* SnTiCa2O6 (Fm-3m): PBEsol lowest optical phonon at the zone centre (negative if imaginary) -226.1 cm⁻¹, mean electronic relative permittivity 4.915, long-wavelength refractive index (mean over directions) 2.217, birefringence (extraordinary less ordinary index) 0.000
* marcasite-type RuAs2 (Pnnm): PBE theoretical band gap 0.44 eV [expt.: band gap 0.69 eV (powder, temperature-dependent resistivity)]
* ReMoS4 (R3m): r2SCAN+rVV10 (remark: doubtful: the average over energy may be far from the value at the Fermi level itself, and can even change the other way) density of states within about 0.2 eV of the Fermi level 0.653 states/eV per atom
* Si3GeN4SeO (P1), P1 ordering, 46% unlike pairs: HSE06 theoretical band gap 4.92 eV
* AlIn2PAs2 (Cm), under an applied pressure of 4 GPa: GW (G₀W₀@PBEsol) theoretical smallest direct gap 1.416 eV
* In5PAs4 (Cm), -4.5% biaxial strain in the (001) plane, other dimensions held: r²SCAN energy relative to the unstrained cell 54.78 meV/atom, mean in-plane stress, positive in tension -7.644 GPa
* Na2HgI4 (I-4): r²SCAN hole mass (harmonic mean over directions) 0.989 m_e
* Cd4SeTe3 (P3m1), +2% (0001) biaxial strain, out-of-plane dimension fixed: PBE energy relative to the unstrained cell 7.026 meV/atom, mean in-plane stress, positive in tension 1.528 GPa
* CuK5Sb2 (R-3m), -1.2% isotropic strain within the (0001) plane: LDA mean electron effective mass 0.18 electron masses
* AlAgSSe (R3m), -1.5% isotropic strain within the (0001) plane: r2SCAN+D3(BJ) energy relative to the unstrained cell 2.384 meV/atom, mean in-plane stress, positive in tension -1.091 GPa
* t-zirconium oxide, +0.75% [110] uniaxial strain: PBEsol mean transverse strain -0.148 %
* Pt2ZrSe6 (P-3m1): LDA density of states within about 0.2 eV of the Fermi level 0.164 states/eV per atom
* Ge2N2O (Imm2), +3% axial strain along [010] at fixed cross-section: GLLB-SC mean electron effective mass 0.33 electron masses
* BaSrSn2Se6 (Imm2): HSEsol theoretical band gap 0.22 eV
* Ce2SrPbO6 (R3), -3% biaxial strain in the (11-20) plane: MACE-MPA-0 (machine-learned potential) energy relative to the unstrained cell 12.51 meV/atom, mean in-plane stress, positive in tension -4.153 GPa
* Be2RbBO3F2 (R32): PBEsol lattice constant a 4.448 Å, lattice constant c 19.81 Å, density 2.940 g/cm³, mean distance to the nearest neighbour 1.609 Å, shortest distance from F to its first shell of neighbours 1.536 Å, longest distance from F to its first shell of neighbours 1.536 Å [expt.: a = 4.434, c = 19.758 Å (R32, single crystal, X-ray diffraction)]